First-principles data

crystal, symmetry, system, method, remark, result, experiment
AgB2CoEr, I-4m2, -, r2SCAN meta-GGA, -, magnetic moment per atom 0.81 μB per atom, -
Sr2HfTiO6, I4/m, -0.5% biaxial strain in the (001) plane, DFT (PBEsol), -, strain perpendicular to the (001) plane 0.298 %, -
C, Fd-3m, -3% (001) biaxial strain, DFT (PBE), -, CBM effective mass 0.40 m0, "unstrained C (diamond, Fd-3m): electron mass 0.386 m_e (single crystal, conductivity, time-resolved cyclotron resonance)"
H3HfMg, Cmcm, -, DFT (PBEsol), -, "near-Fermi-level density of states (DOS, window half-width ≈ 0.2 eV) 0.242 states/eV per atom", -
Fe, I4/mmm, -1.2% biaxial strain in the (110) plane, DFT (PBE), -, "near-Fermi-level density of states (DOS, window half-width ≈ 0.4 eV) 1.302 states/eV per atom; maximum phonon frequency at Γ (simulation cell) 272.3 cm⁻¹; maximum local spin moment 1.521 μB; elastic strain energy 2.169 meV per atom; mean biaxial stress (tension positive) -2.620 GPa", "unstrained Fe (fcc, Fm-3m): ordered moment 0.7 μB (for Fe, metastable fcc phase)"
GePt4Si3, R3m, -, DFT (PBEsol), -, ρ 12.91 g/cm³; average distance from each atom to its closest neighbor 2.497 Å; a-axis lattice constant 6.963 Å; cell parameter along the c axis 8.610 Å; mean distance d_avg of the 13 nearest atoms from the Pt site 2.941 Å, -
C2GeMn6Sn, P4/mmm, uniaxially strained by +3% along [001], SevenNet-0 (machine-learned potential), -, mean atomic volume 11.5 A^3/atom, -
cubic SrF2, Fm-3m, at 8 GPa, DFT (PBE), -, a-axis lattice constant 5.667 Å; ρ 4.584 g/cm³; average distance from each atom to its closest neighbor 2.454 Å; distance from fluorine to the closest atom in its first coordination shell 2.454 Å; maximum first-shell bond length around fluorine 2.454 Å; relative change in volume ΔV/V0 -9.399 %, "SrF2 (fluorite, Fm-3m) at ambient pressure: a = 5.79 Å, density 4.24 g/cm³"
Fe3CoPdAu, Amm2, -, PET-OMat-S (machine-learned potential), -, incompressibility 128 GPa, -
GaInSe2, R3m, under 2 GPa, rVV10, -, mean atomic volume 26.5 A^3/atom, -
CHf2Si, R-3m, under +1.12% shear between [11-20] and [0001], DFT (PBE), -, "near-Fermi-level density of states (DOS, window half-width ≈ 0.2 eV) 0.364 states/eV per atom; elastic strain energy 0.502 meV per atom; shear stress τ 0.907 GPa", -
zinc-blende HgSe, F-43m, at 0.5 GPa, HSEsol, -, calculated Eg 0.00 eV, HgSe (F-43m) at ambient pressure: band gap 0.0 eV (zero-gap material)
C2GeSi, C2/m, -, DFT (PBE), -, mean atomic volume 12.2 A^3/atom, -
Al2BN6Y3, P3m1, -, PET-MAD-S 1.6 (machine-learned potential), -, mean atomic volume 13.7 A^3/atom, -
Cd5MgS6, Cm, -, PET-OMat-S (machine-learned potential), -, E_form -0.78 eV atom⁻¹, -
Al2Pd, Fm-3m, -, PET-MAD-S 1.6 (machine-learned potential), -, vL (polycrystal) 5.501 km/s; isotropic aggregate VS 2.410 km/s; θD from the mean sound velocity 313.5 K, -
alpha-V2O5, Pmmn, at 0.5 GPa, r2SCAN+D3(BJ)-ATM, without LO-TO splitting, top zone-centre optical mode 1044 cm⁻¹, "V2O5 (layered V2O5 (PDF 41-1426), Pmmn) at ambient pressure: highest zone-centre phonon 996 cm⁻¹ (powder, operando Raman spectroscopy)"
C5Hf2NbTi2, Imm2, -1% (001) biaxial strain, DFT (PBEsol), -, mean atomic volume 10.9 A^3/atom, -
K2SnGeCl6, P4/mmm, at 2 GPa, DFT (PBEsol), -, a-axis lattice constant 5.220 Å; cell parameter along the c axis 10.43 Å; ρ 2.817 g/cm³; average distance from each atom to its closest neighbor 2.772 Å; distance from chlorine to the closest atom in its first coordination shell 2.515 Å; maximum first-shell bond length around chlorine 2.701 Å, -
zinkosite (O4SZn), -, "(100)-plane biaxial strain: -3%, cell clamped out of plane", DFT (PBE), -, average distance from each atom to its closest neighbor 1.568 Å; distance from zinc to the closest atom in its first coordination shell 1.988 Å; maximum first-shell bond length around zinc 2.258 Å, -
SnSi7, P-43m, +0.5% biaxial strain in the (001) plane, GW (G0W0 from PBEsol), -, calculated minimum direct energy gap 0.571 eV, -
MoW, Pmm2, "ε = +2.4% along [010], all other strain components zero", DFT (PBEsol), -, "near-Fermi-level density of states (DOS, window half-width ≈ 0.2 eV) 0.544 states/eV per atom; uniaxial stress (+ tensile, − compressive) 10.85 GPa", -
As3BiS12Zr2, Pm, -, DFT (PBE), -, mean atomic volume 31.6 A^3/atom, -
MoS2Se2W, P-6m2, "(0001)-plane biaxial strain: +3%, cell clamped out of plane", PBE+D3(BJ), -, average distance from each atom to its closest neighbor 2.490 Å; distance from sulfur to the closest atom in its first coordination shell 2.440 Å; maximum first-shell bond length around sulfur 2.440 Å, -